DFT results

Within rigid-ion Morse (force field), BaCaZr₂O₆ (P4/mmm, no. 123) (started as P4/mmm (form 2)) is found to have a volume of 14.4 A^3/atom. As measured, MgO (Fm-3m) at ambient pressure has a refractive index of 1.736 (visible spectrum). As measured, MgO (rocksalt, Fm-3m) at ambient pressure has an electronic permittivity of 2.95 (single crystal, 295 K, infrared reflectance). Within PBEsol, MgO (Fm3̄m, no. 225) (at 10 GPa) is found to have a ⟨ε_∞⟩ of 3.100, a polarization-averaged long-wavelength refractive index of 1.761 and a refractive index difference n_e − n_o of 0.000. A sheet of VSnSe4 was studied in PBE, where its E_vac − E_F equals 5.42 eV. Within PBE, CuSn4 (Ccce) is found to have a volume of 24.7 A^3/atom. Ta₂O₅ (Pbam, no. 55) (+2.4% shear strain between [100] and [010]) was studied in PBEsol (remark: doubtful), where its harmonic mean of the directional hole effective masses equals 5.958 m₀. SnSi5C6 (P3m1) (at 1.5 GPa) was studied in PBEsol, where its calculated E_gap equals 0.61 eV. Within PBEsol, SrNb₂O₆ (P4/mmm, no. 123) is found to have a lowest optical-branch frequency at the BZ center (negative for an imaginary mode) of -115.1 cm^-1, a ⟨ε_∞⟩ of 6.092, a polarization-averaged long-wavelength refractive index of 2.468 and a refractive index difference n_e − n_o of -0.028. WZrS₄ (P6̄m2, no. 187) was studied in LDA, where its volume equals 18.8 A^3/atom. Within PBE+U, GdCr₆Ge₆ (P6/mmm, no. 191) is found to have an E_f of -0.17 eV/atom. Within HSE06@PBE, a sheet of In4N3Cl3 is found to have a calculated E_gap of 1.97 eV. Within PBEsol, CsRbGa₆ (Cm, no. 8) (+1.8% shear strain between [010] and [100]) is found to have an elastic strain energy of 0.656 meV atom⁻¹ and a shear stress τ of 0.466 GPa. La₂NiO₄ (Fmmm, no. 69) (+4.5% shear strain between [001] and [110]) was studied in MACE-MPA-0 (machine-learned potential) (remark: doubtful: the cells may differ in a second way, such as a distortion that only some of them made, so their differences needn't come from the stated change), where its elastic strain energy equals 0.830 meV atom⁻¹. HfPt2Se6 (P-3m1) was studied in PBE+D3(BJ), where its crystal density equals 8.935 g/cm3, its average nearest-neighbor distance equals 2.568 Å, its cell parameter a equals 3.736 Å, its c equals 16.03 Å and its average distance from the Hf site to its 6 nearest neighbors equals 2.675 Å. Cs₂Au₂I₃Cl₃ (Fmm2, no. 42) (-3.6% uniaxial strain along [001]) was studied in SCAN, where its calculated minimum direct band gap equals 0.817 eV. GaBAs₂ (P4̄m2, no. 115) was studied in HSE06@PBE, where its calculated minimum direct band gap equals 1.317 eV. Experimentally, HfO2 (P21/c) has a smallest direct gap of 5.61 eV (monoclinic, powder, 300 K, diffuse reflectance). Within PBE0@PBE, monoclinic HfO₂ is found to have a calculated minimum direct band gap of 6.706 eV.